First-principles data

ZrNbSb [I4/mmm], +1% biaxial strain in the (100) plane
functional: LDA
calculated band gap: 0.0 eV

orthorhombic ZrVNb2N4 [Pmm2, No. 25], constrained to the ZrTaNb2N4 lattice
functional: HSEsol+SOC
calculated band gap: 0.0 eV

LiIn3P2Se2 [P-4m2]
functional: HSE06
calculated band gap: 1.8 eV

tetragonal AgZn2InS4 [I-42m, No. 121]
functional: HSE06
calculated band gap: 2.2 eV
experiment: Ag0.5In0.5ZnS2 (alloy): optical gap = 1.95 eV (solid solution of ZnS and AgInS2)

NiPdZn2As2 [P-4m2], +1.5% uniaxial strain along [100], other dimensions held
functional: HSE06
calculated band gap: 0.0 eV

WMo2O8 [P-3m1], +3% biaxial strain in the (0001) plane, other dimensions held
functional: HSE06
calculated band gap: 0.0 eV

trigonal NbZr5C6 [P-3m1, No. 164], constrained to the NbTi5C6 lattice
functional: optB86b-vdW
calculated band gap: 0.0 eV

trigonal Mo3TiV2C6 [P3m1, No. 156]
functional: HSE06
calculated band gap: 0.0 eV

tetragonal AgAlGeSe4 [I-4, No. 82]
functional: r2SCAN
calculated band gap: 1.8 eV
experiment: AgAlGeSe4 (phase not stated): band gap = 2.02 eV

trigonal Ca2CoO3 [P-3m1, No. 164], constrained to the Ca2MnO3 lattice
functional: PBEsol+DMFT
calculated band gap: 4.5 eV

cubic Cu6MgAl [Fm-3m, No. 225]
functional: HSE06
calculated band gap: 0.0 eV

LaPdSi [P-6m2], +2.4% uniaxial strain along [1-100]
functional: PBEsol
calculated band gap: 0.0 eV

rutile (titania)
functional: N12-SX
calculated band gap: 3.4 eV
experiment: band gap = 3.1 eV (rutile, nominal reported gap)

trigonal silver aluminium sulfide [P3m1, No. 156]
functional: HSE06
calculated band gap: 2.8 eV
experiment: AgAlS2 (I-42d): band gap = 3.13 eV (single crystal, room-temperature gap)

tetragonal MoCu2 [P4/mmm, No. 123]
functional: HSE06
calculated band gap: 0.0 eV

In2AlGaB2N6 [P1], at 3 GPa
functional: GLLB-SC
calculated band gap: 3.1 eV